Calculations on Cu4CdHgCl8 in Amm2 (in the unit cell of Cu4CdHgBr8) with LDA yield a harmonic average of the effective mass of holes over crystal directions of 1.024 m₀.

Calculations on VPdN2 in I-42d with PET-OMat-S (machine-learned potential) (remark: without LO-TO splitting) yield an ω_max(Γ) of 752 1/cm.

With HLE17, we obtain for Sn4H6Cl10Si4 in P-1 (remark: doubtful) an electron effective mass of 2.60 m₀.

Calculations on HfZrSnO6 in P3m1 with MACE-MPA-0 (machine-learned potential) yield a B0 of 242 GPa.

Calculations on RuNi2Cu3 in Pm (+1% biaxial strain in the (010) plane) with r²SCAN yield a lattice parameter a of 4.438 Å, a b lattice parameter of 2.508 Å, a c of 6.288 Å, a mass density of 9.705 g/cm^3, an average nearest-neighbor distance ⟨dNN⟩ of 2.499 Å and a minimum distance from Ni to its nearest neighbors of 2.484 Å.

With rVV10, we obtain for r-boron nitride in R3m (under an applied pressure of 4.5 GPa) a volume of 8.3 Å3/atom. Experimentally, BN (F-43m) at ambient pressure has a volume of 5.91 Å³/atom (diffraction).

With GGA-PBEsol, we obtain for UIrGa5 in P4/mmm (+1% uniaxial strain along [100]) an average DOS within approximately ±0.2 eV of the Fermi level of 0.589 states/eV per atom, a total energy per atom referenced to zero strain of 1.135 meV atom⁻¹ and a σ (uniaxial, tension positive) of 2.098 GPa.

Calculations on Zr2InN in P63/mmc (-1% uniaxial strain along [0001]) with LDA yield an average DOS within approximately ±0.2 eV of the Fermi level of 0.415 states/eV per atom.